How well do first-principles methods describe AlB2-type MnB2?

Resistivity at 300 K. Calculations give 27.09 μΩ cm with phonons alone in PBEsol, with the spins held in order, at 300 K and 27 μΩ cm with PBEsol. Experiment gives 71 μΩ cm (293 K).

Thermal expansion at 300 K. Calculations give 8.2 10⁻⁶/K with r2SCAN and 8.2 10⁻⁶/K with r2SCAN, quasi-harmonic to first order. Experiment gives 14.6 10⁻⁶/K (along c, 300 K, high-temperature X-ray powder diffraction) and 5.1 10⁻⁶/K (in the basal plane, 300 K, high-temperature X-ray powder diffraction).

Net moment. Calculations give 0 μB/atom with optPBE-vdW, 0 μB/atom with OFR2, 0 μB/atom with EV93, 0 μB/atom with SCAN, 0 μB/atom with r2SCAN+rVV10, 0 μB/atom with MN15-L, 0 μB/atom with PBEsol, 0 μB/atom with optB88-vdW, 0 μB/atom with HSE06, 0 μB/atom with LDA, 0 μB/atom with r2SCAN, 0 μB/atom with AM05, 0 μB/atom with PBE and 0 μB/atom with vdW-DF. Experiment gives 0.19 μB (saturation moment per atom, per Mn atom, corrected for Mn3B4 impurity) and 0.0833 μB (saturation moment per atom, AlB2 type, bulk magnetic measurements).

Band gap. Calculations give 0.00 eV with optB86b-vdW+SOC, 0.00 eV with PBE, 0.00 eV with SCAN, 0.00 eV with optPBE-vdW, 0.00 eV with r2SCAN, 0.00 eV with MS2, 0.00 eV with PBEsol+SOC, 0.00 eV with LDA, 0.00 eV with vdW-DF, 0.00 eV with EV93, 0.00 eV with AM05, 0.00 eV with HSE06, 0.00 eV with PBEsol and 0.00 eV with OFR2. In the lab it is 0 eV (a metal, no gap).

Bulk modulus. Calculations give 201 GPa with r2SCAN+rVV10 and 196 GPa with r2SCAN. Measurements give 169.9 GPa (powder, X-ray diffraction in a diamond anvil cell).

Lattice constant a. Calculations give 2.999 Å with PBE, 3.005 Å with r2SCAN, 3.003 Å with HSE06+D3, 3.029 Å with PBE0, 3.013 Å with revPBE, 3.04 Å with r2SCAN0, 2.959 Å with LDA, 3.03 Å with HSE06, 2.985 Å with PBEsol, 2.996 Å with r2SCAN+D4, 3.012 Å with HSEsol, 2.991 Å with optB88-vdW, 3.002 Å with r2SCAN+rVV10 and 2.987 Å with vdW-DF3-opt2. In the lab it is 3.007 Å (AlB2 type), 3.009 Å, 3.006 Å (powder X-ray diffraction) and 3.005 Å (diffraction).